Computed values

| Compound | Symmetry | experimental value | Theory | Result |
|---|---|---|---|---|
| CsRbMgGeTe4 | C2, monoclinic | - | r²SCAN+rVV10 | ρ 4.32 g/cm^3; formation energy ΔEcp relative to the most competing phases 27 meV/atom; E_coh per atom 3.03 eV per atom |
| PbCdSiS4 | Ama2, orthorhombic | - | r²SCAN+rVV10 | ρ 4.82 g/cm^3; formation energy ΔEcp relative to the most competing phases 7 meV/atom; E_coh per atom 3.85 eV per atom |
| K2MgSb | P4/nmm, tetragonal | - | r²SCAN | ρ 2.19 g/cm^3; formation energy ΔEcp relative to the most competing phases 18 meV/atom; E_coh per atom 2.04 eV per atom; Fermi-level density of states 0.17 per eV per atom |
| delafossite copper scandium oxide | R-3m, rhombohedral | - | r²SCAN+U+rVV10 | ρ 4.61 g/cm^3; formation energy ΔEcp relative to the most competing phases 7 meV/atom |
| GaSn9 | I-4 | - | r²SCAN | ρ 5.55 g/cm^3; formation energy ΔEcp relative to the most competing phases 17 meV/atom; E_coh per atom 3.16 eV per atom; Fermi-level density of states 0.27 per eV per atom |
| TeO2 | P212121 | TeO2 (P41212): density 5.9 g/cm³, cohesive energy 3.57 eV per atom (heats of formation) | r²SCAN+rVV10 | ρ 5.83 g/cm^3; formation energy ΔEcp relative to the most competing phases -59 meV/atom; E_coh per atom 3.85 eV per atom |
| MnPd2 | Pnma, orthorhombic | - | r²SCAN | ρ 9.98 g/cm^3; formation energy ΔEcp relative to the most competing phases -14 meV/atom; E_coh per atom 4.26 eV per atom; Fermi-level density of states 0.20 per eV per atom |
| BaAu5 | P6/mmm | - | PBEsol | ρ 14.53 g/cm^3; formation energy ΔEcp relative to the most competing phases -55 meV/atom; Fermi-level density of states 0.46 per eV per atom |
| B3 lithium chloride | - | LiCl (Fm-3m): density 2.1 g/cm³ (298 K), cohesive energy 3.59 eV per atom (with the zero-point energy taken out) | r²SCAN | ρ 1.72 g/cm^3; formation energy ΔEcp relative to the most competing phases 6 meV/atom; E_coh per atom 3.50 eV per atom |
| Hg2TlAs2 | R-3m, rhombohedral | - | rev-vdW-DF2 | ρ 9.38 g/cm^3; Fermi-level density of states 0.206 per eV per atom |
| LaThBiTe | P4/nmm | - | r²SCAN | ρ 9.52 g/cm^3; formation energy ΔEcp relative to the most competing phases 138 meV/atom; E_coh per atom 4.77 eV per atom; Fermi-level density of states 0.48 per eV per atom |
| Ag2SnS2Cl2 | R-3m, rhombohedral | - | r²SCAN | ρ 4.59 g/cm^3; E_coh per atom 2.97 eV per atom; Fermi-level density of states 0.427 per eV per atom |